1. rock salt lead telluride: optB86b-vdW volume 34.4 Å³ per atom [measured: volume 29.18 Å³/atom (diffraction)]
2. Fe3Ni (space group #65): r2SCAN formation energy -0.03 eV per atom
3. Mg4FeRh5 (space group #123): r2SCAN bulk modulus 141 GPa
4. La2InSi2 (space group #55): r2SCAN+rVV10 shear modulus 41 GPa, Young's modulus 102 GPa